[DFT-r2SCAN] CaPt3O7(0001) surface (R-3): γ_surf = 0.25 J/m2
[Boltzmann equation in r2SCAN+rVV10] CsAlSb4 (Pnma), temperature: 300: average κ_L at room temperature (BTE, r2SCAN) = 1.59 W/mK, r2SCAN BTE phonon thermal conductivity κ_ph in the direction of poorest heat conduction at room temperature = 0.73 W/mK, ratio of κ_L in the most conductive direction to that in the least conductive at room temperature (Boltzmann transport, r²SCAN) = 4.44, ⟨Γ/ω⟩ (phonon BTE, r2SCAN, 300 K) = 0.98 %, fractional contribution of intermode tunnelling to κ_ph at room temperature from the phonon Boltzmann equation in r2SCAN = 4.89 %
[DFT-r2SCAN] ZrAg2(001) surface (I4/mmm): γ_surf = 1.48 J/m2
[DFT-r2SCAN] LaIr2Si2 (I4/mmm): volume = 17.7 Å3/atom [observed: volume 17.18 Å³/atom (diffraction)]